At the LDA level, orthorhombic Cd₂Hg₂S₃Se (Pmm2, no. 25) shows a Hill shear modulus of 16.41 GPa, a Young's modulus (Voigt–Reuss–Hill average) of 45.27 GPa, a polycrystalline Poisson's ratio ν (Hill average) of 0.379, a vL (polycrystal) of 3.586 km s⁻¹, a polycrystalline shear wave velocity of 1.582 km s⁻¹ and a Debye temperature derived from elastic moduli of 181.0 K.

At the WC level, cubic As₂Mg₃P₄ (P-43m, no. 215) shows an electronic DOS in a window of about ±0.4 eV centered on the Fermi energy of 0.308 states/eV per atom and a maximum phonon frequency at Γ (simulation cell) of 338.1 cm⁻¹.

According to r2SCAN, Na2Ag2TeSe (P4mm) has a calculated electronic band gap of 0.64 eV.

At the rigid-ion Morse (force field) level, the (110) surface of orthorhombic tridymite (O₂Si) (C222₁, no. 20) (4.4 Å film) shows a γ_surf of 1.31 J/m². As measured, O2Si (phase not stated) has a mean surface energy of 0.307 J/m² (silica).

According to PBE, trigonal MgO₆Zn₅ (P-3m1, no. 164) (remark: doubtful) has a low-frequency dielectric constant of 25.7.

According to PBEsol, the sphalerite SeZn (110) surface (15.9 Å film) has an electron affinity of 4.06 eV. Measurements on it find an electron affinity of 4.12 eV ((110) face, photoemission ionisation energy minus band gap).

At the PBEsol level, neutral Ga on the Al site (GaAl) (site 1 of 2) in orthorhombic ordered Ga₀.₂Al₀.₈Sb (Imm2, no. 44) (30-atom cell, from the pure elements) shows a ΔEf of -0.01 eV.

At the r2SCAN level, monoclinic Cd₂HgMg₂Se₂Te₃ (C2, no. 5) shows a conduction-band effective mass of 0.14 m0.

According to RPBE+D3, the (100) surface of CaBe2Ge2 (P4/nmm) (3.9 Å film) has an E_vac − EF of 3.67 eV.

According to PBE, orthorhombic HfO₄Sn (Cmmm, no. 65) has a calculated electronic band gap of 2.27 eV.

At the HSE06 level, a sheet of Bi2BrI5 (Cm) (4 layers) shows a calculated smallest valence-to-conduction band gap at the same k-point of 2.846 eV.

At the PET-OMat-S (machine-learned potential) level, a neutral I monovacancy (VI) in cubic INa (Fm-3m, no. 225) (32-atom cell, Na-rich) shows a ΔEf of 0.27 eV.

At the optB88-vdW level, Bi substituting for Sn in TiSnS2Se2 (P3m1) (1 in 4) shows an electronic DOS in a window of about ±0.4 eV centered on the Fermi energy of 0.249 states/eV per atom.

According to LDA, the rock-salt InN (001) surface (Fm-3m, no. 225) (14.0 Å film) (remark: doubtful: it includes the strain energy of another functional's geometry) has a γ_surf of 1.10 J/m².

According to HSE06+D3(BJ), rock-salt FLi has a calculated electronic band gap of 12.34 eV. Experimentally, it has a band gap of 13.6 eV (direct).

According to HSE06, CoNiO4 (P2/m) has a maximum site-projected spin moment of 1.048 μ_B.

According to PBEsol, the trigonal HgSeTeZn (11-20) surface (P3m1, no. 156) (8.6 Å film) has an electron affinity of 4.33 eV.

According to HSE06, a (001) film of HfO2 (about 8 Å thick) has a calculated electronic band gap of 5.78 eV.

At the PBE level, monoclinic GeO₈Si₂Sn (Pm, no. 6) shows a reciprocal of the direction-averaged inverse hole effective mass of 1.563 m0 and an alloy formation enthalpy from the Pmn21 parent compounds GeSiO₄ and SnSiO₄ of 17.68 meV atom⁻¹.

At the r²SCAN+D3(BJ) level, a 2D form of monoclinic ordered InTe₀.₅Se₀.₅ (Cm, no. 8) (1 layer) shows an electron affinity of 4.07 eV.

According to HSE06@PBE, scheelite-type GeO₄Zr has a calculated electronic band gap of 5.98 eV.

At the PBEsol level, the hexagonal ordered Hf₀.₂₅Zr₀.₇₅ (0001) surface (P6₃/mmc, no. 194) (7.6 Å film) shows an electronic DOS in a window of about ±0.2 eV centered on the Fermi energy of 1.601 states/eV per atom.

According to PBEsol, the orthorhombic ordered CdS₀.₅Se₀.₅ (010) surface (Pmc2₁, no. 26) (21.9 Å film) has a γ_surf of 0.32 J/m².

At the MACE-MPA-0 (machine-learned potential) level, In4As3P (P-43m) shows a volume of 28.9 Å3/atom.